Calculated properties

Formula  Symmetry  Case  Functional  Mean atomic volume [A^3/atom]  expt.
2H-aluminum nitride  -  under biaxial strain of +0.5% in the (101̄0) plane  MEAM (force field)  10.5  unstrained AlN (P63mc): volume 10.43 Å³/atom (diffraction)
Co₄SiGe  P6̄m2  -  MACE-MPA-0 (machine-learned potential)  11.3  -
Hg2Cd4Se5Te  P3m1  -  DFT (PBEsol)  29.5  -
Mg3Zn2O5  I4/mmm  -  DFT (PBE)  9.9  -
TiO2  P3121  -1.5% uniaxial strain along [0001]  DFT (PBE)  20.1  unstrained TiO2 (P42/mnm): volume 10.39 Å³/atom (diffraction)
Zn₂SeTe  P3m1  -  DFT (PBEsol)  25.2  -
Li2AuSn  F-43m  at 5 GPa  DFT (r2SCAN)  15.9  Li2AuSn (F-43m) at ambient pressure: volume 16.68 Å³/atom (diffraction)
YSc₄N₅ (yttrium scandium nitride)  Immm  -  LAK  12.4  -